We ran DFT-r2SCAN on Ta$_3$PtGa$_2$C (space group Fd$\bar{3}$m) and found that its net spin moment is 0.00 μB/atom.

We ran DFT-r2SCAN on KAgV$_2$O$_6$ (space group C2/c) and found that its net spin moment is 0.00 μB/atom.

We ran DFT-PBEsol on the (10$\bar{1}$2) facet of Sc$_3$Ti$_2$Ge$_3$ (space group P6$_3$/mcm) and found that its WF is 3.86 eV.

We ran DFT-r2SCAN on Fe5Si3 (space group P63/mcm) and found that its formation energy per atom is -0.24 eV per atom. When it is measured, the formation enthalpy is -244.8 kJ/mol, or -0.3171 eV/atom.

We ran r²SCAN+U on Ac$_4$FeAl$_3$O$_{12}$ (space group R$\bar{3}$m) and found that its largest atomic magnetic moment is 3.92 μ_B, its magnetization is 0.00 T and its energy advantage of parallel spin alignment over the best alternative arrangement is -170 meV per magnetic atom.

When IrBe (space group Pm$\bar{3}$m) is calculated with DFT-r2SCAN, the root-mean-square band velocity at E$_F$ is 8.57 10⁵ m/s, the plasma frequency along the a axis is 10.07 eV, the plasma frequency ω$_p$ along b is 10.07 eV and the intraband plasma frequency for c-axis polarisation is 10.07 eV.

We ran r²SCAN+rVV10 on Ag$_4$PbMg$_2$SnS$_8$ (space group P$\bar{4}$) and found that its net spin moment is 0.00 μB/atom.

When ilmenite-type magnesium metagermanate (space group R$\bar{3}$) is calculated with DFT-HSE06, the calculated minimum direct band gap is 6.14 eV and the calculated band gap with SOC is 6.00 eV. When MgGeO3 (Pbca) is measured, the optical gap is 5.68 eV (polycrystal, 295 K, diffuse reflectance).

When niobium pentoxide (Nb$_2$O$_5$) (space group C2/m) is calculated with r²SCAN+rVV10, the cell volume per atom is 13.0 A^3/atom. As measured, it has a volume of 14.64 Å³/atom (diffraction).

When PbHg$_2$Sc$_3$Hf$_3$N$_5$ (space group P3m1) is calculated with DFT-PBEsol, the formation energy per atom is -1.48 eV per atom.

We ran r²SCANh on Zn$_{15}$SnS$_{16}$ (space group P3m1) and found that its cell volume per atom is 20.3 A^3/atom.

We ran DFT-r2SCAN on the (111) surface of NiB (space group P42/nmc) (no spin) and found that its surface energy is 1.68 J/m².

When Sc$_5$Ta$_3$N$_{10}$ (space group C2/m) is calculated with DFT-r2SCAN, the cell volume per atom is 12.1 A^3/atom.

We ran DFT-HSE06 on Rb$_5$AgRh$_4$I$_{18}$ (space group P3m1) and found that its calculated minimum direct band gap is 0.65 eV and its calculated band gap with SOC is 0.43 eV.

We ran DFT-PBEsol on Ba$_{13}$LaAcSn$_{13}$O$_{42}$ (space group P1) and found that its crystal density is 7.19 g cm⁻³ and its signed distance to the hull of all other phases (positive above) is 24 meV per atom.

When the (031) facet of Ta$_2$NbCo$_3$Si$_3$ (space group Imm2) (spin-restricted) is calculated with DFT-r2SCAN (remark: may be polar), the surface energy is 2.69 J/m².